Crystal; Space group; Case; Functional; Result; lab value
Zn3S2Se; I-4m2; In substituting for Zn (next to 4 S), 1 in 15; r2SCAN; "lattice parameter a 3.919 angstrom; cell parameter along the c axis 16.57 angstrom; average distance from the dopant site to its 4 nearest neighbors 2.642 angstrom; change in average atomic volume 3.043 %"; -
Cu3CsO2; P-3m1; -; HSE06; "lattice parameter a 5.288 angstrom; cell parameter along the c axis 5.595 angstrom"; a = 5.25, c = 5.442 Å (diffraction)
AuLaS2; C2/m; Sr replacing La (SrLa), 1 in 9; r2SCAN; "lattice parameter a 7.559 angstrom; b-axis lattice constant 4.614 angstrom; cell parameter along the c axis 7.063 angstrom; average distance from the dopant site to its 6 nearest neighbors 3.003 angstrom; change in average atomic volume -0.164 %"; -
wurtzite-stannite HgCu2SiS4; -; Co replacing Hg (CoHg), 1 in 4; HSE06; "lattice parameter a 7.556 angstrom; b-axis lattice constant 6.504 angstrom; cell parameter along the c axis 6.252 angstrom; average distance from the dopant site to its 4 nearest neighbors 2.372 angstrom; change in average atomic volume -1.748 %"; -